Calculated properties

Cs2SrCaCl6 in Fm-3m by PET-MAD-S 1.6+D3(BJ) (machine-learned potential) => formation enthalpy -2.7 eV/atom
ordered In₀.₈Al₀.₂Sb in R3m by r²SCAN => average volume per atom 34 Å3/atom
Mo2 N5 Ta1 W2 in P3m1 by GGA-PBEsol => second-order elastic constant C33 759.6 GPa, second-order elastic constant C44 136.6 GPa, isotropic Poisson ratio (VRH) 0.289, vL (polycrystal) 6.873 km/s, isotropic aggregate VS 3.741 km/s, Debye temperature from elastic wave velocities 574.4 K
Cd1 Mg1 Pb4 S2 Se4 in Cm by rSCAN (remark: doubtful) => electron effective mass 0.23 mₑ
Al1 O4 Sc1 Zn1 in Imma, with the lattice vectors of ScZnGaO₄ by HSE => theoretical lowest direct band-gap energy E_dir 4.995 eV
In2Al5N4As3 in Cm by GGA-PBEsol => isotropic aggregate VS 3.186 km/s, Debye temperature from elastic wave velocities 421.1 K
CaPtSiGe2 in I4mm by HSE (remark: without LO-TO splitting) => highest phonon wavenumber at q = 0 (without LO–TO splitting) 372 cm^-1
Mo2 Rh1 V1 in P4/mmm by r²SCAN => ρ0λ within the basal plane 7.742 10⁻¹⁶ Ω m², c-axis resistivity–mean free path product 8.240 10⁻¹⁶ Ω m²
Sb1 Sr1 Zr1 in I4/mmm by PBEsol+SOC => DOS near EF (about ±0.2 eV) 0.987 states/eV per atom
Bi1 Nb1 Zr1 in I4/mmm by PET-OMat-S (machine-learned potential) => GH 14.76 GPa, aggregate Young's modulus Y (VRH) 42.17 GPa, second-order elastic constant C11 103.1 GPa, second-order elastic constant C12 92.64 GPa, second-order elastic constant C13 82.26 GPa, second-order elastic constant C33 185.8 GPa
Al2 Ni1 Pt1 in P4/mmm, uniaxially strained by -0.8% along [001] by HSE => lowest zone-centre optic mode frequency (negative when imaginary) 98.54 cm^-1
Ga2 La1 Zr2 in I4/mmm by r²SCAN => DOS near EF (about ±0.2 eV) 1.200 states/eV per atom, intraband plasma frequency ωp (isotropic average) 4.268 eV, ωp (basal plane) 3.981 eV, free-carrier plasma energy in the c direction 4.791 eV, ρ0λ averaged over transport directions 11.18 10⁻¹⁶ Ω m², ρ0λ within the basal plane 11.94 10⁻¹⁶ Ω m²
ZrTiAg in I4mm, -2% uniaxial strain along [100] by r²SCAN+D3(BJ) => theoretical energy gap 0.0 eV
As1 P3 in P3̄m1 by r²SCAN (remark: doubtful: so small a gap may close between the k-points) => theoretical energy gap 0.0 eV
Cd2 Ru1 Ti3 in P4/mmm by r²SCAN => a 3.072 Å, lattice constant c 10.99 Å, theoretical density 7.517 g/cc, avg. NN distance rNN 2.789 Å
In4AlP2Sb3 in R3m by PET-OMAD-S (machine-learned potential) (remark: without LO-TO splitting) => highest phonon wavenumber at q = 0 (without LO–TO splitting) 411 cm^-1
S2 Ta1 in R3̄m, -0.8% (0001) biaxial strain by rVV10 => average volume per atom 20 Å3/atom; vs experiment: unstrained S2 Ta1 (Fmm2): volume 35.06 Å³/atom (diffraction)
Hf2Nb5 in R-3m by GGA-PBEsol => second-order elastic constant C33 195.7 GPa, second-order elastic constant C44 39.34 GPa, isotropic Poisson ratio (VRH) 0.397, vL (polycrystal) 4.352 km/s, isotropic aggregate VS 1.796 km/s, Debye temperature from elastic wave velocities 228.8 K
At2 Br2 Cs2 Pb1 in I4/mmm, under an applied pressure of 1.5 GPa by r²SCAN+SOC => average volume per atom 45 Å3/atom
Ge1 H2 Rb1 in C2 by GGA-PBEsol => electron effective mass 0.41 mₑ
WC-type RuB by SG4 (remark: without LO-TO splitting) => highest phonon wavenumber at q = 0 (without LO–TO splitting) 571 cm^-1
B2 C8 Hg1 N8 in P3̄m1, -1.5% (0001) biaxial strain by HSE06+D3 => lowest zone-centre optic mode frequency (negative when imaginary) 21.56 cm^-1
Zn6SSeTe4 in P3m1 by PET-MAD-S 1.6 (machine-learned potential) (remark: without LO-TO splitting) => highest phonon wavenumber at q = 0 (without LO–TO splitting) 309 cm^-1
Lu1 O4 Ta1 in P2/c, uniaxially strained by +0.8% along [010] by r²SCAN (remark: without LO-TO splitting) => highest phonon wavenumber at q = 0 (without LO–TO splitting) 821 cm^-1
Cu2 S2 Se2 Si1 Zn1 in Fmm2 by LDA (remark: without LO-TO splitting) => highest phonon wavenumber at q = 0 (without LO–TO splitting) 461 cm^-1
Au1 Rh1 Zn1 Zr1 in I4̄m2 by GGA-PBEsol (remark: doubtful) => intrinsic resistivity at 300 K 47 uOhm cm
Ni1 Pt1 Sb2 Sc2 in P4̄m2 by GGA-PBEsol => B0 119 GPa
Cd1 Hg1 Te4 Zn2 in P4̄2m by GLLB-SC => electron effective mass 0.06 mₑ
Ba1 F4 Mg1 in Cmc2₁ by vdW-DF-C09 => theoretical lowest direct band-gap energy E_dir 7.097 eV; vs experiment: optical gap 9.5 eV (absorption onset from transmission and excitation spectra)
L10 FePt by r²SCAN+SOC => DOS near EF (about ±0.2 eV) 0.623 states/eV per atom, maximum spin magnetic moment on a single atom 3.231 Bohr magnetons, maximum on-site orbital magnetic moment (absolute value) 0.060 Bohr magnetons; vs experiment: ordered moment 2.8 μB (for Fe, by neutron diffraction, on a bulk sample)
Br2 Cl2 Cs2 Ge1 in I4/mmm by GGA-PBEsol => Debye temperature from elastic wave velocities 148.4 K
Hg2ZnCd3Se6 in P1 by r²SCAN => electron effective mass 0.05 mₑ